Simulation summary

Hf3Si3N8 in No. 5, (001)-plane biaxial strain: +1%, cell clamped out of plane by HSE06@PBE -> calculated smallest direct gap 3.134 eV
lanthanum iridium silicide LaIrSi in No. 198, pressure: 0.5 GPa by r2SCAN meta-GGA -> lattice constant a 6.403 Å, density 9.087 g/cm³, mean distance to the nearest neighbour 2.598 Å, shortest distance from Ir to its first shell of neighbours 2.334 Å, longest distance from Ir to its first shell of neighbours 2.334 Å, change in volume -0.428 % [observed: LaIrSi (cubic LaIrSi type, P213) at ambient pressure: a = 6.377 Å (X-ray powder diffraction)]
cadmium zinc sulfide Cd4ZnS5 in No. 119 by BEEF-vdW -> volume 25 Å³/atom
C6H14S5 in No. 5, pressure: 3 GPa by r2SCAN meta-GGA -> hole mass (harmonic mean over directions) 1.420 m_e
magnesium tantalum oxide MgTa2O6 in No. 136, -1.5% [110] uniaxial strain by r2SCAN+SOC -> calculated band gap 3.4 eV [observed: MgTa2O6 (P42/mnm): optical gap 4.28 eV (at an unstated temperature, from the absorption edge in transmission, on a single crystal)]
intermetallic AlCo2 in No. 227 by LAK -> magnetic moment 1.2 μB/atom
Au2SrGeO4 in No. 23, -1% [010] uniaxial strain by HSE06 hybrid DFT -> lattice constant a 5.722 Å, lattice constant b 6.551 Å, lattice constant c 7.218 Å, density 7.587 g/cm³, mean distance to the nearest neighbour 1.940 Å, shortest distance from Au to its first shell of neighbours 2.056 Å
Y2SeO6 in No. 121, biaxially strained by -2% in the (110) plane by r2SCAN meta-GGA -> lattice constant a 4.024 Å, lattice constant c 14.64 Å, density 4.944 g/cm³, mean distance to the nearest neighbour 1.908 Å, shortest distance from Y to its first shell of neighbours 2.247 Å, longest distance from Y to its first shell of neighbours 2.279 Å
orthorhombic CaCl2 in Pnnm by DFT (PBEsol) -> static dielectric constant 7 [observed: static permittivity 10.5 (deformed rutile)]
AuSr2O2I in No. 166 by DFT (PBEsol) -> lowest optical phonon at the zone centre (negative if imaginary) 50.70 cm⁻¹, mean electronic relative permittivity 4.289, long-wavelength refractive index (mean over directions) 2.071, birefringence (extraordinary less ordinary index) 0.022
double perovskite Sr2AlTaO6 in Fm-3m by r2SCAN meta-GGA -> median energy of the optical transitions 9.722 eV
Ba2KO6Br in No. 225 by DFT-LDA (remark: without LO-TO splitting) -> highest zone-center phonon 679 cm-1
La2S2Te in No. 164 by DFT (PBEsol) -> bulk modulus 59 GPa
NbFe2Ni5 in I4/mmm by SCAN+rVV10 -> density of states within about 0.2 eV of the Fermi level 0.584 states/eV per atom, spin polarisation near the Fermi level -75.77 %, largest spin moment on one atom 2.670 μB
GaAlNBi in No. 31 by DFT-LDA -> density of states within about 0.2 eV of the Fermi level 0.301 states/eV per atom
YCa3NP2 in No. 71 by r2SCAN meta-GGA -> lattice constant a 4.564 Å, lattice constant b 4.596 Å, lattice constant c 14.87 Å, density 3.036 g/cm³, mean distance to the nearest neighbour 2.535 Å, shortest distance from N to its first shell of neighbours 2.282 Å